Calculated properties

Sr2HfTiO6 (Amm2) by DFT-LDA -> atomic volume 13 Å³/atom
GeSi3 (P2/m), +0.5% uniaxial strain along [100] by DFT (PBE) -> atomic volume 21 Å³/atom
Ge3Sc2Se3Te3 (C2/m, monoclinic), at 1 GPa by DFT (PBE) -> atomic volume 26 Å³/atom
CdSnF6 (cadmium tin fluoride) (R-3, rhombohedral) by PET-OMat-S (machine-learned potential) -> atomic volume 17 Å³/atom [measured: volume 15.06 Å³/atom (diffraction)]